Simulation summary

SevenNet-l3i5 (machine-learned potential) run on TiNbAl4 (Amm2) finished: shear modulus (VRH average) = 41.78 GPa, modulus of elasticity (Hill average) = 112.4 GPa, VRH Poisson's ratio = 0.346, longitudinal acoustic velocity (polycrystalline average) = 6.441 km/s, polycrystalline transverse sound velocity = 3.128 km/s, Debye temperature from elastic constants = 414.2 K
MS-B86bl run on anatase-type ZrO2 (#141), +2.4% biaxial strain in the (110) plane finished: strain energy per atom = 8.570 meV/atom, average of the two in-plane principal stresses (tension taken as positive) = 4.082 GPa
r²SCAN run on Cd3Sc3As3SeS2 (Cm) finished: heat of formation = -1.0 eV atom⁻¹
HSE06 run on monoclinic Ba4S3O (#12) finished: calculated minimum direct band gap = 3.160 eV
r2SCAN+D3(BJ) run on Sn2S3Te (C2/m) finished: heat of formation = -0.4 eV atom⁻¹
r²SCAN run on Mn3Fe (Pm-3m) finished: Debye temperature from elastic constants = 628.9 K
HSE06 run on ScYO3 (P21/m) finished: mean atomic volume = 14 Å^3/atom
GGA-PBEsol run on CsCl-type CoFe, -1.2% biaxial strain in the (110) plane finished: total magnetic moment per atom = 2.2 μB/atom; vs observed: unstrained CoFe (Pm-3m): saturation moment per atom 2.5 μB (0 K)
rVV10 run on monoclinic TiZr2S2Se4 (#12), +1.5% biaxial strain in the (010) plane finished: strain energy per atom = 2.759 meV/atom, average of the two in-plane principal stresses (tension taken as positive) = 1.197 GPa
GGA-PBEsol run on trigonal InGaPSb (#156) finished: mean atomic volume = 27 Å^3/atom
HSE06 run on cubic Na2PdH6 (#225), +3% uniaxial strain along [001], other dimensions held finished: calculated minimum direct band gap = 4.642 eV
HSE06 run on hexagonal VAl5 (#182) (remark: doubtful: it includes the strain energy of another functional's geometry) finished: heat of formation = -0.2 eV atom⁻¹
HSE06+D3(BJ) run on trigonal BS (#164) finished: calculated bandgap energy = 3.0 eV; vs observed: BS (rhombohedral layered r-BS, R-3m): band gap 3.1 eV (powder, 300 K, UV-visible absorption spectroscopy)
AK13 run on BePb3S2Te2 (R3m) finished: directionally averaged hole effective mass (harmonic mean) = 0.863 m₀
GGA-PBEsol run on cubic CrRu2Ga (#225) finished: lowest zone-center optical phonon frequency (negative if imaginary) = 198.3 1/cm
SevenNet-0+D3(BJ) (machine-learned potential) run on zircon-type LuVO4 (I41/amd), +2.4% biaxial strain in the (001) plane finished: lowest zone-center optical phonon frequency (negative if imaginary) = 88.75 1/cm